Calculated properties

## CaIr2P2 in P3_221, No. 154
r2SCAN meta-GGA results
volume: 17.8 Å³/atom
experimental value: volume = 17.74 Å³/atom (diffraction)

## hexagonal zirconium monoxide
r2SCAN meta-GGA results
energy of formation: -2.92 eV/atom

## monoclinic indium germanate, (111)-oriented surface
r2SCAN+rVV10 results
surface energy: 1.29 J/m2

## Bi3IrO6 in Ia-3, No. 206
HSE06 hybrid DFT results
volume: 15.8 Å³/atom

## YSbO2S in Pnma
HSE06+D3 results
volume: 17.0 Å³/atom

## Hg3V2O8 in P4332
r2SCAN+U results
density: 7.56 g/cm³
energy above competing phases: 54 meV/atom

## CsRb3InHf2ZrSbO12 in P1
GGA-PBEsol results
shear modulus: 27 GPa
Young's modulus: 71 GPa

## Zr3Ga2 in P4/mbm, No. 127
r2SCAN meta-GGA results
largest atomic moment: 0.57 μB
magnetisation: 0.00 T
size of the spin polarisation at Fermi level: 0.00 %
lead of parallel spins over the best other order: -31 meV per magnetic atom

## La2Mo2O9 (LAMOX) in P1, No. 1
HSE06 hybrid DFT results
computed band gap: 4.15 eV

## ReIrSi2 in Fm-3m, interstitial H
r2SCAN meta-GGA results
remark: sensitive to the k-mesh
binding energy of one added H atom: -1.95 eV

## ScGeSe3 in P-31m, No. 162
r2SCAN+rVV10 results
volume: 25.0 Å³/atom

## SnGe6 in R-3, No. 148, (11-23)-oriented surface
r2SCAN+rVV10 results
surface energy: 1.16 J/m2

## Hf2TaW3 in P63/mmc, (10-10) surface
r2SCAN meta-GGA results
work function: 4.04 eV

## Ga2Si2O7 in P-1
r2SCAN meta-GGA results
energy of formation: -2.56 eV/atom

## AgAuSc2O4 in Pbcm, No. 57
r2SCAN+rVV10 results
net moment: 0.00 μB/atom

## AlP (aluminum phosphide) in P4_2/mnm, No. 136
r2SCAN+rVV10 results
density: 2.25 g/cm³
energy above competing phases: 77 meV/atom
cohesive energy: 4.30 eV/atom
experimental value: AlP (F-43m): cohesive energy = 4.26 eV per atom (bulk 3D crystal); AlP (zincblende, F-43m): density = 2.42 g/cm³ (298 K)